First-principles data

ordered Sc0.5In0.5N (P4/mmm, tetragonal) (uniaxial strain ∥ [110]: -0.5%) was studied in r²SCAN (remark: without LO-TO splitting), where its highest Γ-point phonon frequency equals 524 cm^-1. Within PET-OMat-S (machine-learned potential), hcp aluminum (biaxially strained by -0.5% in the (0001) plane) (remark: without LO-TO splitting) is found to have a highest Γ-point phonon frequency of 283 cm^-1. L12 TiPt3 (Pm-3m) (-1.2% biaxial strain in the (001) plane) was studied in MEAM (force field) (remark: without LO-TO splitting), where its highest Γ-point phonon frequency equals 311 cm^-1. Pd2CaAs2 (I4/mmm, tetragonal) (biaxially strained by +2% in the (001) plane) was studied in PBEsol (remark: without LO-TO splitting), where its highest Γ-point phonon frequency equals 239 cm^-1. Ni2Pt7Co3Fe2 (P4mm, tetragonal) was studied in SevenNet-0 (machine-learned potential) (remark: without LO-TO splitting), where its highest Γ-point phonon frequency equals 273 cm^-1. Within PBE+D3, L12 Al3Li (uniaxial strain ∥ [111]: +1.5%) (remark: without LO-TO splitting) is found to have a highest Γ-point phonon frequency of 370 cm^-1. fluorite-type magnesium fluoride was studied in r²SCAN (remark: without LO-TO splitting), where its highest Γ-point phonon frequency equals 409 cm^-1. Measurements on MgF2 (rutile, P42/mnm) find a highest zone-centre phonon of 511.2 cm⁻¹ (single crystal, 300 K, Raman spectroscopy). Within PBEsol, ordered Mg0.75Zn0.25O (Pm-3m, cubic) (remark: without LO-TO splitting) is found to have a highest Γ-point phonon frequency of 517 cm^-1.